Crystal & Space group & System & Theory & Result & observed \\
\hline
VPt$_8$(110) & I4/mmm & 17.6 Å thick film & HSE06 & calculated bandgap 0.0 eV & - \\
Y$_6$Rh$_4$Zn$_3$Au$_3$ & Amm2 & - & PET-OMAD-S (machine-learned potential) & enthalpy of formation -0.7 eV per atom & - \\
huntite-type EuAl$_3$B$_4$O$_{12}$ & - & F$_{O}$ (site 2 of 3), on 1 of 24 sublattice sites & SevenNet-l3i5 (machine-learned potential) & ΔE$_{sub}$ -0.8 eV & - \\
TiMnS$_4$ & C2/m & - & rVV10 & electronic density of states near the Fermi level (within about 0.4 eV) 0.316 states/eV per atom; spin polarisation near the Fermi level -19.80 %; highest spin magnetic moment among all atomic sites 2.724 μB & - \\
K$_5$LiSb$_2$ & R-3m & - & MACE-MPA-0 (machine-learned potential) & G$_H$ 6.20 GPa; VRH Young's modulus 16.31 GPa; elastic stiffness coefficient c$_{11}$ 28.09 GPa; elastic stiffness coefficient c$_{12}$ 12.12 GPa; elastic stiffness coefficient c$_{13}$ 4.21 GPa; elastic stiffness coefficient c$_{33}$ 34.47 GPa & - \\
NbIrCo4 & F-43m & - & r2SCAN & electronic density of states near the Fermi level (within about 0.4 eV) 0.961 states/eV per atom; spin polarisation near the Fermi level -59.75 %; highest spin magnetic moment among all atomic sites 1.946 μB & - \\
SrTaNO2 & I4cm & neutral O vacancy, 40-atom cell, from the pure elements & SevenNet-0+D3(BJ) (machine-learned potential) & E$_f$ 6.2 eV & - \\
CsInBr3 & R-3 & neutral In interstitial, 30-atom cell, from the pure elements & PBEsol & E$_f$ 1.1 eV & - \\
Y6AsS5 & C2/m & - & PBEsol & bulk modulus B 99 GPa & - \\
ilmenite-type CaSnO$_3$(10-11) & - & 18.2 Å thick film & r2SCAN+rVV10+SOC & ionisation energy 5.2 eV & CaSnO3 (Pnma): ionisation energy = 8.305 eV (film, 12 nm, in situ UPS) \\
CaYAgIn & F-43m & Ge$_{In}$, on 1 of 8 sublattice sites & r2SCAN+rVV10 & ΔE$_{sub}$ -0.7 eV & - \\
V$_{13}$Pd$_3$ & Amm2 & - & vdW-DF3-opt1 & electronic density of states near the Fermi level (within about 0.4 eV) 1.054 states/eV per atom & - \\